Calculated properties

Crystal; Space group; Case; Theory; Remark; Result; experimental value
ordered HgS0.25Se0.75; P3m1; -; WC; doubtful: it includes the strain energy of another functional's geometry; ΔE_f -0.17 eV atom⁻¹; -
Al3Ga2P4As; R3m; -; PBE; -; atomic volume 21.4 Å³/atom; -
TaVSe2; R-3m; -; SevenNet-l3i5 (machine-learned potential); doubtful: it relaxed to a cell whose proportions differ from the given one's by over 8%; "elastic stiffness coefficient c44 48.64 GPa; VRH Poisson's ratio 0.275; polycrystalline longitudinal sound velocity 4.017 km s⁻¹; aggregate shear-wave velocity V_S 2.239 km s⁻¹; Debye temperature from elastic constants 290.5 K"; -
tetragonal LaOCl; P4/nmm; -; HSE06@PBE; -; calculated E_g 6.39 eV; -
WSSe; P3m1; -; HSE06@PBE; -; calculated E_g 0.93 eV; WSSe (P3m1): optical gap 1.9 eV (film, 1 layer, 0 K, photoluminescence)
Ti2W5; Fmmm; +1% uniaxial strain along [100]; PBEsol; -; atomic volume 15.7 Å³/atom; -
Cu2PbGeS4; I-4; -1.2% biaxial strain in the (001) plane; PBEsol; -; atomic volume 21.0 Å³/atom; -
Cu2Mn2AsSb; P4mm; -; PBEsol; not the ground state; ΔE_f 0.11 eV atom⁻¹; -
ZrO2; Pca2_1; +2.4% uniaxial strain along [001]; PBEsol; -; atomic volume 11.4 Å³/atom; unstrained ZrO2 (Pca21): volume 11.28 Å³/atom (diffraction)
CaTe3; P4/mmm; -; r²SCAN; -; average electron speed at the Fermi level 16.18 10⁵ m/s; -
rock-salt BaS; -; +1.5% biaxial strain in the (001) plane; PBE; doubtful; conduction-band effective mass 0.46 m_e; -
Zn2SnGeO6; R3; -1% biaxial strain in the (0001) plane; rigid-ion Morse (force field); -; "strain energy E_s 2.764 meV/atom; mean in-plane stress σ_∥ (positive = tensile) -4.289 GPa"; -
Mn2SbBi; P-6m2; -; LDA; -; "density of states N(E) averaged over approximately E_F ± 0.2 eV 0.520 states/eV per atom; average electron speed at the Fermi level 4.957 10⁵ m/s; spin polarization P close to the Fermi level -5.13 %; largest local spin magnetic moment μ_spin 3.818 μ_B"; -
2H-CuInO2; P63/mmc; +0.8% biaxial strain in the (11-20) plane; PBE; -; atomic volume 14.4 Å³/atom; unstrained CuInO2 (R-3m): volume 13.60 Å³/atom (diffraction)
Ga2O3; Pbcn; -; PBEsol; -; calculated min. direct gap 2.572 eV; Ga2O3 (β, monoclinic, C2/m): smallest direct gap 4.76 eV
CuZn3Sn2; Pmm2; +0.5% biaxial strain in the (100) plane; PBEsol; doubtful; strain energy E_s 0.199 meV/atom; -
hexagonal MnTe; -; -3% biaxial strain in the (0001) plane, other dimensions held; PBE+rVV10L; -; magnetic moment per atom 0.00 μ_B/atom; -
cubic perovskite LaAlO3; -; -1.5% uniaxial strain along [111]; LDA; -; calculated min. direct gap 3.437 eV; unstrained LaAlO3 (R-3c): band gap 5.6 eV (single crystal, optical measurement)
Sn2GeSiO8; Pm; -1.5% biaxial strain in the (001) plane; PBEsol; -; "lattice parameter along the a axis 4.436 angstrom; cell parameter along the b axis 2.970 angstrom; cell parameter along the c axis 9.328 angstrom; density 6.299 g/cc; average nearest-neighbor distance 1.897 angstrom; minimum distance from O to its nearest neighbors 1.764 angstrom"; -
Ta3CN2; Amm2; -; PBEsol; -; "lattice parameter along the a axis 2.910 angstrom; cell parameter along the b axis 9.153 angstrom; cell parameter along the c axis 5.174 angstrom; density 14.04 g/cc; average nearest-neighbor distance 2.087 angstrom"; -
BiAs5Se2Te7; -; atomically thin sheet; LAK; -; conduction-band effective mass 0.16 m_e; -
trigonal Te; -; +0.8% biaxial strain in the (0001) plane; r2SCAN+D3(BJ)-ATM; -; "strain energy E_s 0.302 meV/atom; mean in-plane stress σ_∥ (positive = tensile) 0.173 GPa"; -
TlSe; P6_3/mmc; -0.5% biaxial strain in the (0001) plane; PBE; -; "density of states N(E) averaged over approximately E_F ± 0.2 eV 0.537 states/eV per atom; average electron speed at the Fermi level 5.417 10⁵ m/s; strain energy E_s 0.266 meV/atom; mean in-plane stress σ_∥ (positive = tensile) -0.287 GPa"; -
AgPO2; P4mm; -; PBE+D3(BJ); -; density of states N(E) averaged over approximately E_F ± 0.2 eV 0.115 states/eV per atom; -
SnAl2HfO6; R3; -; MACE-MPA-0 (machine-learned potential); -; "G_Hill 65.07 GPa; modulus of elasticity (Hill average) 171.8 GPa; elastic stiffness coefficient c11 310.6 GPa; elastic stiffness coefficient c12 144.0 GPa; elastic stiffness coefficient c13 77.79 GPa; elastic stiffness coefficient c33 240.3 GPa"; -
dolomite-type SrB2SnO6; -; +2% biaxial strain in the (0001) plane; SCAN; -; calculated E_g 4.03 eV; -
PtFe5; Cmmm; -; EAM (force field); -; minimum optical phonon frequency ω_min at the Γ point (imaginary modes negative) 92.45 cm-1; -
GaAl3O6; R3; on the lattice of ScAl3O6; WC; -; calculated E_g 4.28 eV; GaAl3O6 (alloy, R-3c): band gap 7.88 eV (film, XPS energy-loss onset)
Ti3Nb3C2N4; P3m1; -; LDA; -; "density 6.993 g/cc; average nearest-neighbor distance 2.125 angstrom; lattice parameter along the a axis 3.036 angstrom; cell parameter along the c axis 14.95 angstrom; avg. NN distance at the Nb site (6 neighbors) 2.183 angstrom"; -
GaIn2As3; Cmcm; at 2 GPa; PBEsol; -; atomic volume 24.5 Å³/atom; -
ordered In0.5Ga0.5Sb; C222; -; PBEsol; -; density of states N(E) averaged over approximately E_F ± 0.4 eV 0.407 states/eV per atom; -
ordered Zr0.5Ti0.5N; R-3m; -; BLYP; -; calculated E_g 0.00 eV; -